formula, space group, system, method, remark, result, expt.
CsUTiTe5, Pmma, -, DFT-PBEsol, -, unit-cell edge length a 6.055 angstrom; b lattice parameter 8.361 angstrom; unit-cell edge length c 10.09 angstrom, "a = 6.13, b = 8.24, c = 10.363 Å (single crystal, 113 K, single-crystal X-ray diffraction, on the paper's own axes)"
LaFeAl2O6, R3, "F substituting for O (site 1 of 2), 4.17% F", DFT-r2SCAN, not the ground state, unit-cell edge length a 5.198 angstrom; unit-cell edge length c 13.26 angstrom; mean distance between the dopant and its 3 nearest neighbours 2.150 angstrom; ΔV_atom/V_atom 0.605 %, -
rhodium(III) oxide, Pbcn, -, DFT-r2SCAN, -, unit-cell edge length a 7.265 angstrom; b lattice parameter 5.183 angstrom; unit-cell edge length c 5.389 angstrom; crystal density 8.308 g/cc; average distance from each atom to its closest neighbor 2.003 angstrom; shortest interatomic distance 1.988 angstrom, "a = 7.243, b = 5.169, c = 5.381 Å (diffraction, on the paper's own axes), density = 8.28 g/cm³ (high-pressure orthorhombic, directly measured density)"
Hf2ZrNbN4, P4/mmm, -, DFT-r2SCAN, -, unit-cell edge length a 4.505 angstrom; unit-cell edge length c 4.509 angstrom, -
Ta5Mo4, P-3m1, -, DFT-r2SCAN, -, unit-cell edge length a 4.565 angstrom; unit-cell edge length c 8.375 angstrom, -
ordered In0.25Ga0.25Al0.5P, I-4, -, DFT-r2SCAN, -, unit-cell edge length a 5.574 angstrom; unit-cell edge length c 11.14 angstrom, -
SrAuAg2, R3m, "Pd on the Ag site (PdAg) (10-fold site), 1 in 16", DFT-r2SCAN, -, unit-cell edge length a 4.701 angstrom; unit-cell edge length c 15.36 angstrom; mean distance between the dopant and its 10 nearest neighbours 2.993 angstrom; ΔV_atom/V_atom -0.456 %, -
Nb7Ru6B8, P6/m, "Ga on the B site (GaB) (6-fold site), 1 in 16", DFT-r2SCAN, -, unit-cell edge length a 9.519 angstrom; unit-cell edge length c 3.198 angstrom; mean distance between the dopant and its 6 nearest neighbours 2.424 angstrom; ΔV_atom/V_atom 2.178 %, -